Simulation summary

WTeMoO9 [P-3m1], P-3m1 order with 100% unlike pairs / DFT (PBEsol) / density: 5.646 g/cm³ / mean distance to the nearest neighbour: 1.887 Å / lattice constant a: 5.349 Å / lattice constant c: 13.09 Å
ZrTi₂S₃Se₃ [P3m1, #156] / PBE+D3(BJ) / density: 4.694 g/cm³ / mean distance to the nearest neighbour: 2.519 Å / lattice constant a: 3.513 Å / lattice constant c: 17.22 Å / mean distance from the Ti site to its 6 nearest neighbours: 2.496 Å
hexagonal Gd₂O₃ / DFT-LDA / density: 8.929 g/cm³ / mean distance to the nearest neighbour: 2.281 Å / lattice constant a: 3.679 Å / lattice constant c: 5.751 Å / mean distance from the Gd site to its 7 nearest neighbours: 2.371 Å; vs experiment: Gd2O3 (body-centred cubic, Ia-3): density = 7.407 g/cm³ (288 K)
Al₄TeSeS₂ [P3m1, #156] / PBE+D3(BJ) / density: 3.233 g/cm³ / mean distance to the nearest neighbour: 2.438 Å / lattice constant a: 3.722 Å / lattice constant c: 16.21 Å / mean distance from the Al site to its 4 nearest neighbours: 2.472 Å
W₂S₃Se [P-6m2, #187] / PBE+D3(BJ) / density: 8.351 g/cm³ / mean distance to the nearest neighbour: 2.440 Å / lattice constant a: 3.183 Å / lattice constant c: 24.60 Å
Ge₇Sn [P3m1, #156] / DFT (PBEsol) / density: 5.349 g/cm³ / mean distance to the nearest neighbour: 2.484 Å / lattice constant a: 4.093 Å / lattice constant c: 26.84 Å / mean distance from the Sn site to its 4 nearest neighbours: 2.590 Å
CuAlCr4S8 [F-43m] / DFT (PBE) / density: 3.731 g/cm³ / mean distance to the nearest neighbour: 2.320 Å / lattice constant a: 9.960 Å / mean distance from the Al site to its 4 nearest neighbours: 2.295 Å; vs experiment: a = 9.903 Å (cubic breathing pyrochlore (A-site ordered spinel), 25 K, powder XRD)
chalcopyrite GaAgSe₂ [I-42d, #122] / DFT (PBEsol) / density: 5.729 g/cm³ / mean distance to the nearest neighbour: 2.470 Å / lattice constant a: 5.918 Å / lattice constant c: 11.11 Å / mean distance from the Ag site to its 4 nearest neighbours: 2.601 Å; vs experiment: density = 5.84 g/cm³ (chalcopyrite, X-ray), a = 5.985, c = 10.9 Å (chalcopyrite, 298 K)
ZnSb₂P₂I₂ [R3m, #160] / rVV10 / density: 4.863 g/cm³ / mean distance to the nearest neighbour: 2.728 Å / lattice constant a: 4.000 Å / lattice constant c: 92.37 Å / mean distance from the Sb site to its 3 nearest neighbours: 2.818 Å
Fe₄ScLa [F-43m, #216], +2% uniaxial strain along [001] / DFT (PBEsol) / density: 7.543 g/cm³ / mean distance to the nearest neighbour: 2.622 Å / shortest distance from Fe to its first shell of neighbours: 2.470 Å / longest distance from Fe to its first shell of neighbours: 2.538 Å / mean transverse strain: -0.697 %
SrSeO₄ [F-43m, #216] / DFT (PBEsol) / density: 3.698 g/cm³ / mean distance to the nearest neighbour: 1.889 Å / lattice constant a: 7.454 Å / mean distance from the Sr site to its 12 nearest neighbours: 3.084 Å; vs experiment: SrSeO4 (orthorhombic): density = 4.23 g/cm³
ZnCdS₂ [R3m, #160] / DFT (PBE) / density: 4.366 g/cm³ / mean distance to the nearest neighbour: 2.408 Å / lattice constant a: 4.008 Å / lattice constant c: 19.84 Å / mean distance from the S site to its 4 nearest neighbours: 2.466 Å
NbTaGa₂O₈ [I-4m2, #119] / DFT-LDA / density: 6.927 g/cm³ / mean distance to the nearest neighbour: 1.832 Å / lattice constant a: 6.391 Å / lattice constant c: 6.354 Å / mean distance from the Ga site to its 4 nearest neighbours: 1.797 Å
AlGaInSb₃ [Cm, #8] / DFT (PBE) / density: 4.963 g/cm³ / mean distance to the nearest neighbour: 2.722 Å / lattice constant a: 16.66 Å / lattice constant b: 4.485 Å / lattice constant c: 10.74 Å / β of the conventional cell: 105.9 °
Hg₂AsBr [P3m1, #156] / DFT (PBEsol) / density: 8.464 g/cm³ / mean distance to the nearest neighbour: 2.743 Å / lattice constant a: 4.126 Å / lattice constant c: 7.399 Å / mean distance from the Br site to its first shell of neighbours: 2.720 Å
Sr3HfSn2O9 [P4/mmm] / DFT (r2SCAN) / density: 6.705 g/cm³ / mean distance to the nearest neighbour: 2.203 Å / lattice constant a: 4.086 Å / lattice constant c: 12.21 Å / mean distance from the Sn site to its 6 nearest neighbours: 2.038 Å
cubic perovskite SnPbO₃ [Pm-3m, #221] / DFT (PBEsol) / density: 9.173 g/cm³ / mean distance to the nearest neighbour: 2.207 Å / lattice constant a: 4.075 Å / mean distance from the Pb site to its 12 nearest neighbours: 2.882 Å; vs experiment: SnPbO3 (phase not stated): density = 8.1 g/cm³
WSeTe [Pm, #6] / PBE+D3(BJ) / density: 9.426 g/cm³ / mean distance to the nearest neighbour: 2.636 Å / lattice constant a: 6.095 Å / lattice constant b: 3.369 Å / lattice constant c: 13.46 Å / β of the conventional cell: 95.23 °
InAl3B4N8 [Pmm2] / PBE+D3(BJ) / density: 3.296 g/cm³ / mean distance to the nearest neighbour: 1.593 Å / lattice constant a: 2.845 Å / lattice constant b: 6.012 Å / lattice constant c: 10.34 Å / mean distance from the In site to its 3 nearest neighbours: 1.910 Å
HfTi4CN4 [Imm2] / DFT (PBEsol) / density: 7.351 g/cm³ / mean distance to the nearest neighbour: 2.120 Å / lattice constant a: 3.040 Å / lattice constant b: 4.295 Å / lattice constant c: 15.15 Å / mean distance from the Ti site to its 6 nearest neighbours: 2.142 Å
SnGaFe₆ [P-6m2, #187], spins alternating (0001) planes / DFT (PBEsol) / density: 8.842 g/cm³ / mean distance to the nearest neighbour: 2.493 Å
InAg₅SbO₆ [P312, #149] / DFT (PBEsol) / density: 8.003 g/cm³ / mean distance to the nearest neighbour: 2.124 Å / lattice constant a: 5.680 Å / lattice constant c: 6.475 Å / mean distance from the Sb site to its 6 nearest neighbours: 2.038 Å
MoHfSe₂Te₂ [P2/m, #10] / rVV10 / density: 7.360 g/cm³ / mean distance to the nearest neighbour: 2.706 Å / lattice constant a: 6.381 Å / lattice constant b: 3.677 Å / lattice constant c: 6.622 Å / β of the conventional cell: 93.10 °
In₂MgGeO₆ [P4/mmm, #123] / DFT (PBEsol) / density: 6.481 g/cm³ / mean distance to the nearest neighbour: 1.982 Å / lattice constant a: 3.772 Å / lattice constant c: 7.609 Å / mean distance from the In site to its 12 nearest neighbours: 2.689 Å
Lu₂Si₂O₇ [Fd-3m, #227], +0.5% uniaxial strain along [110] / DFT (r2SCAN) / density: 7.937 g/cm³ / mean distance to the nearest neighbour: 1.882 Å / shortest distance from Si to its first shell of neighbours: 1.811 Å / longest distance from Si to its first shell of neighbours: 1.823 Å / mean transverse strain: -0.124 %; vs experiment: unstrained Lu2Si2O7 (thortveitite type, monoclinic, C2/m): density = 6.23 g/cm³
GeSiN₂O [P1, #1], P1 order with 62% unlike pairs / DFT (PBE) / density: 3.640 g/cm³ / mean distance to the nearest neighbour: 1.708 Å / lattice constant a: 5.385 Å / lattice constant b: 5.671 Å / lattice constant c: 6.845 Å
SnSTe [R3m, #160] / PBE+D3(BJ) / density: 6.010 g/cm³ / mean distance to the nearest neighbour: 2.823 Å / lattice constant a: 3.552 Å / lattice constant c: 21.12 Å / mean distance from the Sn site to its 6 nearest neighbours: 2.938 Å
ZnPbS₂ [P3m1, #156] / rev-vdW-DF2 / density: 6.007 g/cm³ / mean distance to the nearest neighbour: 2.509 Å / lattice constant a: 3.856 Å / lattice constant c: 14.45 Å / mean distance from the S site to its first shell of neighbours: 2.603 Å
Nb₂SSeTe₂ [P3m1, #156] / rev-vdW-DF2 / density: 6.528 g/cm³ / mean distance to the nearest neighbour: 2.668 Å / lattice constant a: 3.492 Å / lattice constant c: 13.30 Å / mean distance from the Nb site to its 6 nearest neighbours: 2.679 Å
GaGdO₃ [R-3c, #167] / DFT (PBE) / density: 7.887 g/cm³ / mean distance to the nearest neighbour: 2.051 Å / lattice constant a: 5.526 Å / lattice constant c: 13.13 Å / mean distance from the Gd site to its 3 nearest neighbours: 2.268 Å
SnCd₂GeAs₄ [Aem2, #39] / DFT (r2SCAN) / density: 5.488 g/cm³ / mean distance to the nearest neighbour: 2.521 Å / lattice constant a: 8.534 Å / lattice constant b: 8.511 Å / lattice constant c: 11.93 Å
TiVO₄ [Cmmm, #65] / DFT (PBE) / density: 4.353 g/cm³ / mean distance to the nearest neighbour: 1.934 Å / lattice constant a: 6.513 Å / lattice constant b: 6.573 Å / lattice constant c: 2.901 Å / mean distance from the V site to its 6 nearest neighbours: 1.938 Å